Computed values

TiNiGe2Si2 (C2, No. 5), at a pressure of 10 GPa by DFT (PBEsol) → length of lattice vector a 4.683 Å, unit-cell parameter b 7.844 Å, unit-cell edge length c 4.878 Å, volumetric mass density 6.476 g/cm³, nearest-neighbor distance averaged over all atoms 2.522 Å, d_min(Ti–first shell) 2.510 Å
w-aluminum nitride, under uniaxial strain of -1.5% in the [11-20] direction by DFT (PBEsol) → volume 10.4 Å^3/atom; vs lab value: unstrained AlN (P63mc): volume = 10.43 Å³/atom (diffraction)
rhombohedral antimony, at a pressure of 0.5 GPa by DFT (PBEsol) → length of lattice vector a 4.317 Å, unit-cell edge length c 10.99 Å, volumetric mass density 6.843 g/cm³, nearest-neighbor distance averaged over all atoms 2.927 Å, d_min(Sb–first shell) 2.927 Å, longest Sb–X distance (X = first-shell neighbor) 3.276 Å; vs lab value: Sb (R-3m) at ambient pressure: density = 6.62 g/cm³ (as-cast); Sb (rhombohedral, R-3m) at ambient pressure: a = 4.31, c = 11.25 Å
Hf2N2O (P2/c, No. 13) by DFT (r2SCAN) → E_f -2.49 eV per atom